Formula & Symmetry & Method & Result & measured \\
\hline
tin selenohypodiphosphate & P2$_{1}$/c, no. 14 & optB88-vdW & unit-cell parameter a 6.969 Å; lattice parameter b 7.661 Å; lattice parameter c 11.920 Å; angle between the a and c axes 124.52 deg & a = 6.81, b = 7.679, c = 11.706 Å (diffraction structure determination, on the paper's own axes) \\
CsCeCdSe$_{3}$ & Cmcm, no. 63 & vdW-DF-cx & local spin moment on Ce 0.98 Bohr magnetons & - \\